Simulation summary

Calculations on tetragonal BaMgO₂(100) [P4/nmm] (t_film = 7.8 Å) with r2SCAN+D4 yield an E_surf of 1.04 J m-2. With DFT-PBEsol, we obtain for the (110) surface of BeHgS2 [I-42d] (7.7 Å film) an ionization potential of 6.18 eV. Calculations on hexagonal YCuPb [P6₃mc] with PET-OMAD-S (machine-learned potential) yield a formation energy from the elements of -0.47 eV per atom. With PET-OMat-S (machine-learned potential), we obtain for Li replacing In in monoclinic indium pyrosilicate [C2/m] (1-in-6 replacement) a ΔE_sub of 3.35 eV. With HSE06+D3(BJ), we obtain for monoclinic V₂MoS₆ [C2/m] a DOS near EF (about ±0.2 eV) of 0.231 states/eV per atom. Calculations on the (010) surface of GaTaO4 [Pbcn] (17.4 Å film) with DFT (r2SCAN) yield an electron affinity (EA) of 3.75 eV. With hybrid DFT (HSE06), we obtain for Br replacing Cl in a sheet of CdClI (1-in-12 replacement) a calculated largest energy gap near the Fermi level of 3.900 eV and a calculated gap between the highest occupied and lowest unoccupied levels of 3.900 eV. With DFT (r2SCAN), we obtain for neutral antisite Pt on the Y sublattice in tetragonal YPtAu₂ [I4̄m2] (36-site supercell) a DOS near EF (about ±0.4 eV) of 0.358 states/eV per atom. Calculations on I replacing Te (site 2 of 4) in monoclinic Sb₆S₂Te₇ [C2/m] (1-in-21 replacement) with AM05 yield a calculated gap between the highest occupied and lowest unoccupied levels of 0.000 eV. With EAM (force field), we obtain for monoclinic Fe₃Co₂Pt₄(100) [C2/m] (t_film = 7.9 Å) an E_surf of 2.65 J m-2. Calculations on orthorhombic In₂Ga₃AsSb₄(100) [Imm2] (t_film = 6.6 Å) with HSE03 yield an ionization potential of 4.78 eV. Calculations on Sn substituting for Ni in B2 NiAl [Pm-3m] (1 in 16) with DFT (LDA) (remark: doubtful: it includes the strain energy of another functional's geometry) yield a ΔE_sub of 3.63 eV. With OFR2, we obtain for the (100) surface of CoAl3 [P42/mnm] (12.4 Å film) (remark: doubtful: it includes the strain energy of another functional's geometry) an E_surf of 2.02 J m-2. Calculations on orthorhombic Cu₂GeS₂Se [Imm2] with DFT-PBEsol yield a cell volume per atom of 18.9 Å³/atom. With hybrid DFT (HSE06), we obtain for Cd replacing Ga in orthorhombic Ga₂Al₃N₅ [Imm2] (1-in-10 replacement) (remark: doubtful: the cell isn't fully relaxed) a ΔE_sub of 4.53 eV. Calculations on monoclinic InAlPSb(001) [P2₁/m] (t_film = 9.7 Å) with DFT (r2SCAN) yield a ⟨dNN⟩ of 2.552 Å, an extent of the slab's atomic coordinates along the surface normal of 6.992 Å and a shortest interatomic distance d_min of 2.377 Å. With r2SCAN+SOC, we obtain for a 2D slab of Pt₃TeS₂Se₃ (remark: doubtful) an ionization potential of 5.53 eV. With hybrid DFT (HSE06), we obtain for neutral antisite Ir on the Sc sublattice in orthorhombic Sc₂IrCrO₈ [Cmmm] (24-site supercell) a DOS near EF (about ±0.4 eV) of 0.055 states/eV per atom, a spin polarization P close to the Fermi level of 31.81 %, a total magnetization of the cell of 4 μ_B and a largest atomic spin magnetic moment of 1.919 μ_B. Calculations on tetragonal La₂Ni₂Sn [P4/mbm] with DFT (r2SCAN) yield a formation energy from the elements of -0.51 eV per atom. Calculations on orthorhombic HfTi₅In₆ [Immm] with DFT-PBEsol yield a lowest Γ-point phonon frequency excluding acoustic modes (imaginary reported as negative) of 75.17 cm⁻¹. With DFT (r2SCAN), we obtain for monoclinic FePt₂Ni₆(001) [C2/m] (t_film = 21.6 Å) an E_surf of 2.32 J m-2. With TM, we obtain for the (101) surface of Ta5Pd [P4/mmm] (12.4 Å film) a WF of 3.73 eV. With PBEsol+SOC, we obtain for rhombohedral KSmS₂(112̄0) [R3̄m] (t_film = 4.1 Å) an E_surf of 0.60 J m-2. With DFT-PBEsol, we obtain for antifluorite Mg2Ge [Fm-3m] a cell volume per atom of 21.4 Å³/atom. With DFT (r2SCAN), we obtain for a neutral Nb vacancy (site 2 of 2) in Ta10Nb3 [P-1] (26-atom cell) a DOS near EF (about ±0.4 eV) of 1.231 states/eV per atom. With vdW-DF2, we obtain for rhombohedral Hf₂Ti₃Rh [R3̄m] a DOS near EF (about ±0.4 eV) of 1.385 states/eV per atom. Calculations on tetragonal V₄CrMn [P4/mmm] with DFT-PBEsol yield a C33 of 383.7 GPa, a C44 of 32.98 GPa, a Poisson's ratio (Hill) of 0.379, a polycrystalline longitudinal sound velocity of 6.622 km/s, an aggregate shear-wave velocity VS of 2.924 km/s and an elastic Debye temperature θD of 428.5 K. With hybrid DFT (HSE06), we obtain for monoclinic Ba₂Sn₃O₈(110) [C2/m] (t_film = 5.7 Å) a calculated lowest direct bandgap of 3.715 eV. Calculations on a neutral vanadium-site vacancy in scheelite-type scandium orthovanadate [I4₁/a] (24-site supercell) with DFT-PBEsol (remark: doubtful) yield a calculated largest energy gap near the Fermi level of 1.190 eV. In the lab, undoped ScVO4 (I41/amd) shows an optical gap of 3.49 eV (77 K, lowest band of the luminescence excitation spectrum). With hybrid DFT (HSE06), we obtain for rhombohedral SrSnF₆ [R3̄m] a unit-cell parameter a of 7.314 Å, a c of 7.308 Å, a ρ of 4.713 g cm⁻³, a ⟨dNN⟩ of 2.060 Å and a mean separation ⟨d⟩ between strontium and its 12 closest neighbors of 2.777 Å. Calculations on orthorhombic CuAgGa₄As₂Te₄ [C222] with optPBE-vdW yield a cell volume per atom of 28.2 Å³/atom. With hybrid DFT (HSE06), we obtain for In replacing Si (site 3 of 5) in trigonal Ge₂Si₅C [P3m1] (1-in-20 replacement) a DOS near EF (about ±0.4 eV) of 0.081 states/eV per atom.